When H3 Zr1 [#194] is calculated with r²SCAN, the density is 5.54 g/cm³, the energy above competing phases is 246 meV/atom, the cohesive energy is 3.40 eV/atom and the states at Fermi level is 0.29 per eV per atom.

We ran r2SCAN+rVV10 on Br4 Cs2 Li1 Na1 [#123] and found that its net magnetic moment is 0.0 μB per atom.

We ran r²SCAN on MgZr3Pd4 [Im-3m] and found that its density is 8.32 g/cm³, its energy above competing phases is 90 meV/atom, its cohesive energy is 5.00 eV/atom and its states at Fermi level is 0.89 per eV per atom.

We ran r²SCAN on Bi2 O1 Sr4 [#139] (without spin polarization) and found that its volume is 32 Å³ per atom.

When Cd2 Rb1 Sb3 Zn2 [#166] is calculated with r2SCAN+rVV10, the bulk modulus is 35 GPa.

We ran r²SCAN on Ba1 O6 Ta2 [#193] and found that its density is 7.02 g/cm³, its energy above competing phases is 15 meV/atom and its cohesive energy is 7.16 eV/atom. Experimentally, Ba1 O6 Ta2 (hexagonal, P6/mmm) has a density of 7.65 g/cm³ (experimental density).

When B4 Li1 Nb1 [#12] is calculated with r²SCAN, the density is 4.38 g/cm³, the cohesive energy is 5.95 eV/atom and the states at Fermi level is 0.19 per eV per atom.

We ran r2SCAN+U on LiCuFeF6 [C2] and found that its volume is 11 Å³ per atom.

We ran r²SCAN on B2 Fe5 Si1 [#140] and found that its density is 6.91 g/cm³, its energy above competing phases is -3 meV/atom, its cohesive energy is 5.31 eV/atom and its states at Fermi level is 0.52 per eV per atom.

When GaCrS3 [C2/m] is calculated with GGA-PBE, the density is 3.82 g/cm³, the energy above competing phases is 56 meV/atom and the cohesive energy is 3.84 eV/atom.

When Ba1 O6 Ra2 W1 [#148] is calculated with HSE, the net magnetic moment is 0.0 μB per atom.

When CrVF5 [C2/c] is calculated with PBE+U, the formation energy is -3.1 eV per atom.

When I6 Ra2 Sr1 [#164] is calculated with r2SCAN+rVV10, the density is 5.09 g/cm³, the energy above competing phases is 49 meV/atom and the cohesive energy is 3.54 eV/atom.

When LiCo2F6 [C2/c] is calculated with r2SCAN+U, the largest atomic moment is 3.13 μB, the magnetisation is 0.12 T and the lead of parallel spins over the best other order is -50 meV per magnetic atom.

When As1 Nb1 Ni1 [#62] is calculated with r²SCAN, the net magnetic moment is 0.0 μB per atom.

We ran r2SCAN+D4 on Cl1 H4 P1 [#186] and found that its net magnetic moment is 0.0 μB per atom.

We ran r²SCAN on La2 Mo1 O6 [#148] and found that its calculated band gap is 2.9 eV. Measurements on La2 Mo1 O6 (I-42m) find a band gap of 3.65 eV (powder, absorption edge from reflection spectrum).

We ran GGA-PBE on Cs2 Te1 [#136] and found that its net magnetic moment is 0.0 μB per atom.

When LiIr [Pm-3m] is calculated with GGA-PBE, the formation energy is 0.2 eV per atom.

We ran GGA-PBE on Ba1 F6 Ge1 [#166] and found that its formation energy is -3.1 eV per atom.

When Co9 Fe8 Th2 [#166] is calculated with r²SCAN, the calculated band gap is 0.0 eV.

When Tl5Te2Cl [I4/mcm] is calculated with r²SCAN, the formation energy is -0.6 eV per atom. When it is measured, the formation enthalpy is -377.1 kJ/mol, or -0.4885 eV/atom (298 K, EMF).

We ran GGA-PBE on HfOs [Pm-3m] and found that its shear modulus is 118.2 GPa and its Young's modulus is 301 GPa.

We ran r2SCAN+rVV10 on H2 I1 La1 [#164] and found that its density is 5.35 g/cm³, its energy above competing phases is -7 meV/atom and its cohesive energy is 3.71 eV/atom.